A (101̄0)-oriented surface of CuO in P6₃mc, No. 186 (10.8 Å film) was studied in LDA, where its work function equals 6.07 eV. As measured, CuO (C2/c) has a work function of 5.34 eV (photoelectric threshold of semiconductor, surface possibly not fully clean).
Within r2SCAN, Te substituting for As (Te_{As}) (5-fold site) in MoWP₂As₂ in Cm, No. 8 (8.33% Te) is found to have a density of states within about 0.4 eV of the Fermi level of 0.218 states/eV per atom.
CuPtIr in P3m1, No. 156 was studied in PBE, where its volume equals 14.2 Å³ per atom.
Within r2SCAN, CuNaSe in P4/nmm, No. 129 is found to have a lattice constant a of 4.049 Å, a lattice constant c of 6.811 Å, a density of 4.923 g/cm³, a mean distance to the nearest neighbour of 2.678 Å and a shortest distance between two atoms of 2.534 Å. In the lab, it shows a = 4.1, c = 6.82 Å (diffraction).
In₃AsP₂ in Cmc2₁, No. 36 was studied in r2SCAN, where its computed band gap equals 0.83 eV.
Cu₂Co in I4/mmm, No. 139 was studied in WC, where its density of states within about 0.2 eV of the Fermi level equals 0.837 states/eV per atom, its mean Fermi velocity equals 3.508 10⁵ m/s, its spin polarisation near the Fermi level equals -62.09 % and its largest spin moment on one atom equals 1.659 μB.
Within PBE, C substituting for N (C_{N}) (site 1 of 2) in beta-Si₃N₄ (1 in 24) is found to have a net spin moment of the cell of 1 μB and a largest spin moment on one atom of 0.672 μB.
Within r2SCAN, WTaSi₄ in C2/m, No. 12 is found to have a computed band gap of 0.00 eV.
Ga substituting for Si (Ga_{Si}) (site 1 of 2) in ordered Ge₁.₅Si₁.₅N₄ in C2, No. 5 (1 in 6) was studied in PBEsol, where its net spin moment of the cell equals 0.999 μB and its largest spin moment on one atom equals 0.072 μB.
Within PET-OMAD-S (machine-learned potential), a neutral Si vacancy in orthorhombic PtSi in Pnma (32-atom cell, Si-rich) is found to have a defect formation energy of 1.20 eV.
Within vdW-DF-cx, IrCoTi₂Sb₂ in P4̄m2, No. 115 (remark: doubtful: it includes the strain energy of another functional's geometry) is found to have an energy of mixing from TiCoSb and TiIrSb in the F-43m structure of 17.66 meV/atom.
rock-salt MgS in Fm-3m was studied in HSE06@PBE, where its computed widest gap near the Fermi level equals 3.863 eV and its computed gap between filled and empty levels equals 3.863 eV.